Calculated properties

orthorhombic Zr2N [Pnnm, #58]; HISS; atomic volume 15.9 A^3/atom
orthorhombic Rb2MgI3Cl [Immm, #71]; LDA; atomic volume 36.3 A^3/atom
hexagonal Sc2GeC [P6_3/mmc, #194]; LDA; atomic volume 15.8 A^3/atom
rhombohedral La6MoO12 [R-3, #148], (10-10) biaxial strain, ε = +0.75%; GGA-PBEsol; atomic volume 15.7 A^3/atom
monoclinic Cd3BiClI2 [Pm, #6]; HSE; atomic volume 40.8 A^3/atom
hexagonal MgTi2B6 [P6/mmm, #191]; r²SCAN; atomic volume 8.8 A^3/atom
Zr2TiSSe5 [Cm], at 1 GPa; r²SCAN+D3(BJ); atomic volume 23.2 A^3/atom
OsO4 [I-42m], at 2 GPa; SCAN+rVV10; atomic volume 13.7 A^3/atom [measured: OsO4 (C2) at ambient pressure: volume 16.43 Å³/atom (diffraction)]